| formula | symmetry | case | functional | remark | result | experiment |
|---|---|---|---|---|---|---|
| F₇Hg₂Lu | Imm2, orthorhombic | - | r²SCAN | - | density ρ 9.38 g/cm^3; E_coh per atom 3.77 eV/atom | - |
| Cd₃Sm | P6₃/mmc, hexagonal | - | r²SCAN | 4f moments left out | net magnetization 0.00 μB per atom | - |
| AuK₃Sn₄ | Pmmn, orthorhombic | - | HSE06 | - | calculated minimum direct band gap 0.90 eV | - |
| VW2CrB6 | Amm2 | no spin | r²SCAN | - | modulus of rigidity (G) 201 GPa; modulus of elasticity in tension 499 GPa | - |
| Cl₃ORe | P2₁/c, monoclinic | - | r2SCAN+rVV10 | - | enthalpy of formation -1.04 eV/atom | - |
| K₄NiO₄ | I-42m, tetragonal | - | r²SCAN | - | density ρ 2.13 g/cm^3; formation energy with respect to competing phases 108 meV per atom; E_coh per atom 3.36 eV/atom | - |
| F₇HfTb | Imma, orthorhombic | - | PBE | - | density ρ 4.04 g/cm^3; formation energy with respect to competing phases 101 meV per atom | - |
| Al₂Ca₂O₅ | Ima2, orthorhombic | - | diffusion Monte Carlo on cohesion (with LDA's fixed nodes, against r2SCAN) | - | ΔE_coh (DMC − DFT) -0.07 eV/atom | - |
| AgIrTe2 | Fd-3m | - | r²SCAN | - | average volume per atom 23.1 Å^3/atom | - |
| O₇Tc₂Tm₂ | Fd-3m, cubic | - | r²SCAN | 4f moments left out | maximum atomic magnetic moment μ_max 1.70 μB; magnetisation μ0M 0.00 T; energy of the lowest non-ferromagnetic order relative to the ferromagnetic state -45 meV per magnetic atom | - |
| Ag₂Se | R-3, rhombohedral | - | r²SCAN | - | average volume per atom 22.3 Å^3/atom | Ag2Se (P212121): volume = 19.80 Å³/atom (diffraction) |
| I₂Pb₈Te₇ | Cm, monoclinic | - | PBEsol | - | density ρ 7.72 g/cm^3 | - |
| Li₂O₄ScY | I-4m2, tetragonal | - | r²SCAN | - | enthalpy of formation -3.17 eV/atom | - |
| Cr₂NRbTe₂ | Pmm2, orthorhombic | - | r2SCAN+rVV10 | - | average volume per atom 22.8 Å^3/atom | - |
| O₄SiV₂ | Fd-3m, cubic | - | PBE | - | average volume per atom 10.4 Å^3/atom | - |
| Cl₃Ti | C2/m, monoclinic | - | r2SCAN+U+rVV10 | - | average volume per atom 24.2 Å^3/atom | volume = 23.39 Å³/atom (diffraction) |
| InK₂Li₃Te₄ | P-3m1, trigonal | - | HSEsol | - | calculated band gap Eg 1.84 eV | - |
| SrI2 | Fm-3m | - | r²SCAN | - | calculated minimum direct band gap 3.60 eV | - |
| Zn2FeOCl5 | Pmm2 | - | r2SCAN+U+rVV10 | - | calculated band gap Eg 1.95 eV | - |
| LaSnZn | P-6m2, hexagonal | - | the RPA on formation and cohesion (on PBEsol's orbitals) | from white Sn | ACFDT-RPA formation energy -0.72 eV/atom | - |
| AgAs₂Li₅ | R3m, rhombohedral | - | HSE06 | - | calculated minimum direct band gap 1.36 eV | - |
| BiHf₂O₆Rb | Amm2, orthorhombic | - | HSEsol | - | average volume per atom 14.0 Å^3/atom | - |
| LiAu2CrF6 | Fm-3m | - | r2SCAN+U | - | enthalpy of formation -1.96 eV/atom | - |
| Ca₂CsF₆K | Cmmm, orthorhombic | - | r2SCAN0 | - | net magnetization 0.00 μB per atom | - |
| BPt₂ | Fm-3m, cubic | - | r²SCAN | - | average volume per atom 12.9 Å^3/atom | - |
| Al₅C₆Lu₃ | P3m1, trigonal | - | r2SCAN+D3 | - | net magnetization 0.00 μB per atom | - |
| HgIBr | Pna21 | - | r2SCAN+rVV10 | - | density ρ 6.15 g/cm^3; E_coh per atom 1.64 eV/atom | - |
| Cs₂Cu₃F₁₂Na | C2, monoclinic | - | r²SCAN | - | calculated minimum direct band gap 1.07 eV | - |
| La₂Ni₉Sb | Cmmm, orthorhombic | - | r²SCAN | the magnetic order is undecided | net magnetization 0.09 μB per atom | - |
| B₄Ni₄Y | P4₂/n, tetragonal | - | r²SCAN | - | density ρ 6.53 g/cm^3; E_coh per atom 5.72 eV/atom; density of states at the Fermi level 0.398 per eV per atom | - |
| LuNaO₂ | R-3m, rhombohedral | - | r²SCAN | - | density ρ 7.28 g/cm^3; E_coh per atom 5.81 eV/atom | - |
| Cs4Fe2O5 | P321 | - | r2SCAN+rVV10 | - | density ρ 5.04 g/cm^3; E_coh per atom 4.14 eV/atom | - |